Simulation summary

crystal & symmetry & case & functional & result & experimental value \\
\hline
RbBiF6 & R-3 & - & GGA-PBEsol & mean atomic volume 17.5 Å³/atom & volume = 16.93 Å³/atom (diffraction) \\
CaAu2ZrSe4 & I-4m2 & - & GGA-PBE & mean atomic volume 24.9 Å³/atom & - \\
Nb$_{3}$V$_{3}$Sn$_{2}$ & R32, no. 155 & +1.6% biaxial strain in the (0001) plane, other dimensions held & RPBE & D(E) averaged from about 0.2 eV below to about 0.2 eV above E$_{F}$ 1.303 states/eV per atom & - \\
MnFeNi$_{6}$ & P4/mmm, no. 123 & +2.4% biaxial strain in the (001) plane, other dimensions held & PET-OMat-S (machine-learned potential) & strain energy 15.07 meV atom⁻¹; average in-plane normal stress (+ tensile, − compressive) 8.494 GPa & - \\
KAg$_{2}$PS$_{4}$ & I-42m, no. 121 & - & GLLB-SC & direction-averaged hole mass m$_{h}$ (harmonic mean) 0.608 m₀ & - \\
CaZn2P2 & P-3m1 & -3% biaxial strain in the (10-10) plane & PBE0 & calculated energy gap 1.81 eV & - \\
ZnSn & Pbca & - & GGA-PBEsol & D(E) averaged from about 0.4 eV below to about 0.4 eV above E$_{F}$ 0.327 states/eV per atom & - \\
In$_{2}$Ga$_{6}$Se$_{5}$S$_{3}$ & P3m1, no. 156 & -0.75% biaxial strain in the (0001) plane & r2SCAN+D3(BJ) & mean atomic volume 24.2 Å³/atom & - \\
V$_{2}$AgB$_{2}$ & Cmcm, no. 63 & - & GGA-PBE & calculated lowest unoccupied minus highest occupied band energy on the Brillouin-zone sampling grid (can exceed the band gap, 0 if smaller than 0.1 eV) 0.00 eV & - \\
YSc$_{2}$In$_{2}$N$_{5}$ & Cm, no. 8 & -1% biaxial strain in the (001) plane & LDA & calculated minimum direct band gap 1.323 eV & - \\
BaSnCO & P3m1, no. 156 & on the lattice of PbSnCO & rev-vdW-DF2 & average electron effective mass 0.11 m₀ & - \\
rock-salt HfC & Fm-3m & -2.4% biaxial strain in the (001) plane & GGA-PBE & frequency of the lowest Γ-point optical mode (negative values denote imaginary frequencies) 387.1 1/cm & - \\